Calculated properties

RPBE//rev-vdW-DF2 gives the (311) surface of CoSi$_2$ in Fm$\bar{3}$m (outer planes as cut: Si/Si/Co/Si at depths of 0.0/0.8/1.2/1.6 Å) (remark: not checked against measurements) an electron work function of 4.6 eV. When CoSi2 (Fm-3m) is measured, the work function is 4.77 eV (photoemission in ultrahigh vacuum).
RPBE on rescaled PBEsol geometries predicts that the crystal surface cut parallel to the (7 7 $\bar{2}$) plane of Ta in Im$\bar{3}$m (unreconstructed, vicinal to (110)) (remark: not checked against measurements) has an electron work function of 4.2 eV.
rev-vdW-DF2 predicts that the (201) surface of AlPd in P2$_1$3 (outer planes as cut: Al/Pd/Pd/Pd at depths of 0.0/0.2/0.4/0.8 Å) (remark: not checked against measurements) has an electron work function of 4.6 eV.
r2SCAN+rVV10 on rescaled PBEsol geometries gives the (0001) surface of Ru in P63/mmc (unreconstructed) (remark: not checked against measurements) an electron work function of 5.1 eV. Experiment gives Ru (hcp, P63/mmc) a work function of 5.4 eV (single crystal, (0001) face).
rev-vdW-DF2 predicts that the (021) surface of ScSi in Cmcm (outer planes as cut: Si/Si/Sc/Sc at depths of 0.0/0.5/1.6/1.8 Å, axes: 4.0 × 9.9 × 3.7 Å) (remark: not checked against measurements) has an electron work function of 5.0 eV.
r2SCAN+rVV10 on rescaled PBEsol geometries predicts that the (301) surface of Rh in Fm$\bar{3}$m (unreconstructed, vicinal to (100)) (remark: not checked against measurements) has an electron work function of 4.8 eV. Experiment gives Rh (fcc, Fm-3m) a work function of 4.75 eV (polycrystal).
optB88-vdW//rev-vdW-DF2 predicts that the (111) surface of HfSi in Pnma (outer planes as cut: Si/Hf/Hf/Si at depths of 0.0/0.3/0.6/0.9 Å, axes: 6.9 × 3.8 × 5.2 Å) (remark: not checked against measurements) has an electron work function of 4.3 eV.
RPBE//rev-vdW-DF2 predicts that the (110) surface of Rh$_2$Si in Pnma (outer planes as cut: Si/Rh/Rh/Rh at depths of 0.0/0.2/0.6/0.8 Å, axes: 5.5 × 3.9 × 7.4 Å) (remark: not checked against measurements) has an electron work function of 4.6 eV.
r2SCAN+rVV10 gives Cu(100) with Ta in a quarter of its top layer (remark: the added element's arrangement is assumed) an electron work function of 4.3 eV.
r2SCAN+rVV10//rev-vdW-DF2 predicts that the (211) surface of RuAl in Pm-3m (remark: not checked against measurements) has an electron work function of 4.6 eV.
rev-vdW-DF2 predicts that the (011) surface of IrSi in Pnma (outer planes as cut: Ir2/Ir2/Si2/Si2 at depths of 0.0/0.3/1.1/2.1 Å, axes: 5.6 × 3.3 × 6.3 Å) (remark: not checked against measurements) has an electron work function of 5.3 eV. Experimentally, IrSi (Pnma) has a work function of 5.08 eV (photoemission in UHV).
r2SCAN+rVV10//rev-vdW-DF2 gives the (101) surface of RhSi in Pnma (outer planes as cut: Si/Rh2/Rh2/Si at depths of 0.0/0.2/1.9/2.2 Å, axes: 5.6 × 3.1 × 6.4 Å) (remark: not checked against measurements) an electron work function of 4.5 eV.
r2SCAN+rVV10//rev-vdW-DF2 gives the (101) surface of Al$_3$V in I4/mmm (outer planes as cut: Al/Al/V/Al at depths of 0.0/0.9/1.7/2.6 Å, axes: 3.8 × 3.8 × 8.3 Å) (remark: not checked against measurements) an electron work function of 3.9 eV.
rev-vdW-DF2 predicts that TiN(111), with a full layer of F in the places of the next N (remark: an idealized termination) has an electron work function of 4.7 eV.
PBEsol predicts that the (775) surface of Ag in Fm$\bar{3}$m (unreconstructed, vicinal to (111)) (remark: not checked against measurements) has an electron work function of 4.5 eV. Experiment gives Ag (Fm-3m) a work function of 4.26 eV (flagged relatively uncertain, photoemission).
r2SCAN+rVV10//rev-vdW-DF2 gives the (100) surface of NiSi in Pnma (outer planes as cut: Ni/Ni/Si/Si at depths of 0.0/0.1/1.0/1.7 Å, axes: 5.2 × 3.4 × 5.6 Å) (remark: not checked against measurements) an electron work function of 4.8 eV. As measured, NiSi (Pnma) has a work function of 4.84 eV (approximate value).